Computed values

compound, symmetry, case, theory, shear sound speed (polycrystalline) [km/s], elastic Debye temperature θD [K], measured
AuMnSb, I-4m2, -, PBEsol, 1.483, 179.8, -
SnSi2C3, "P6_3mc, no. 186", -, PBEsol, 5.270, 754.6, -
ordered AlP0.25As0.75, "Pmm2, no. 25", -, PBEsol, 3.476, 409.4, -
zinc blende indium nitride, -, -, GFN1-xTB (tight binding), 2.240, 288.4, InN (P63mc): Debye temperature = 674 K (300 K)
Hf2VRh, I41/amd, -, MACE-MPA-0 (machine-learned potential), 2.149, 275.4, -
Al3P2As, Imm2, -, r²SCAN, 4.176, 498.5, -
Ga2AlSb3, "I-4m2, no. 119", -, AM05, 2.466, 265.1, -
zinc blende Sn0.5Ge0.5, -, -, r²SCAN, 2.561, 275.6, -
RhCo, "Imma, no. 74", -, MACE-MPA-0 (machine-learned potential), 3.383, 477.7, -
gamma-yttrium pyrosilicate, -, -, PBE, 3.978, 559.5, -
ordered Ta0.5Nb0.5, "Cmmm, no. 65", -, PBEsol, 2.023, 261.1, "Ta0.5Nb0.5 (alloy, Im-3m): Debye temperature = 260 K (calorimetric, low-temperature specific heat)"
In2BP2As, "Imm2, no. 44", -, LDA, 3.026, 367.3, -
ordered Sn0.2Si0.8, "C2/m, no. 12", -, r²SCAN+SOC, 4.056, 472.2, -
AlNi, "P4/mmm, no. 123", same cell size and shape as AlCu, r²SCAN, 3.174, 448.1, -
ordered AlP0.5As0.5, "P-4m2, no. 115", -, PBE, 3.858, 453.6, -
fcc ruthenium, -, -, PBE, 3.948, 543.0, "Ru (P63/mmc): Debye temperature = 600 K (0 K); Ru (hcp, P63/mmc): transverse speed of sound = 3740 m/s"
ordered CdSe0.5Te0.5, "P-4m2, no. 115", -, PBEsol, 1.590, 169.3, -
TiMo, Cmmm, -, PBEsol, 2.567, 346.6, -
ordered ZnSn0.5Ge0.5N2, "Pc, no. 7", -, PBEsol, 3.534, 507.7, -
SnSi4Ge5, I-4, -, GFN1-xTB (tight binding), 2.966, 342.5, -
ZrTiSi2, Pmmm, -, PBEsol, 3.164, 420.7, -
ordered Si0.5Ge0.5, "Cm, no. 8", -, GFN1-xTB (tight binding), 3.306, 385.2, -
2H-silicon carbide, "P6_3mc, no. 186", -, non-SCC DFTB (tight binding), 7.699, 1146, "SiC (phase not stated): transverse speed of sound = 7640 m/s (ceramic, density 3.1 g/cm3, acoustic microscopy pulse echo), Debye temperature = 1200 K (298 K)"
orthorhombic barium chloride, -, -, PBE+D3(BJ), 1.772, 192.6, -